Q: What does GGA-PBEsol give for a (010) slab of PbSnS<sub>2</sub> [Pmmn] (t<sub>film</sub> = 11.7 Å)?
A: The mean NN distance is 2.655 Å, the separation of the film's two opposite outermost atomic planes is 8.806 Å and the shortest interatomic contact is 2.587 Å.

Q: What does mBEEF give for BiSb5SeTe8 [Cm] (remark: doubtful: it includes the strain energy of another functional's geometry)?
A: The heat of formation is -0.1 eV/atom.

Q: What does HSEsol give for a (010) slab of CdSnO<sub>3</sub> [P2<sub>1</sub>/m] (t<sub>film</sub> = 9.8 Å)?
A: The calculated VBM–CBM gap is 2.3 eV.
When bulk CdSnO3 (perovskite) is measured, the band gap is 3.0 eV.

Task: estimate the r²SCAN result for a (010) slab of Cd<sub>3</sub>Zn<sub>2</sub>SeTe<sub>4</sub> [Imm2] (t<sub>film</sub> = 8.8 Å).
Answer: surface energy σ 0.3 J m-2

Task: estimate the r2SCAN+D3(BJ) result for V<sub>4</sub>O<sub>9</sub>N [P1] (near pair) (remark: doubtful: the reference from which the result counts may be unsound).
Answer: energy of the pair relative to the two isolated defects -0.241 eV

Q: What does r2SCAN+D3(BJ) give for MgPb<sub>2</sub>I<sub>6</sub> [C2/m]?
A: The heat of formation is -1.1 eV/atom.

Q: What does r²SCAN give for a neutral vacancy on the Ba sublattice (V<sub>Ba</sub>) in BaSrSi [F-43m] (simulation box of 24 atoms)?
A: The average nearest-neighbor outward relaxation at the defect site is 0.118 Å and the largest atomic shift in the host crystal is 0.378 Å.

Task: estimate the DD-RSH-CAM result for Sb4O5Cl2 [P21/c].
Answer: calculated largest energy gap near the Fermi level 4.504 eV and calculated HOMO-LUMO energy gap ΔE<sub>HL</sub> 4.504 eV
When it is measured, the band gap is 3.36 eV (monoclinic, powder, UV-vis diffuse reflectance).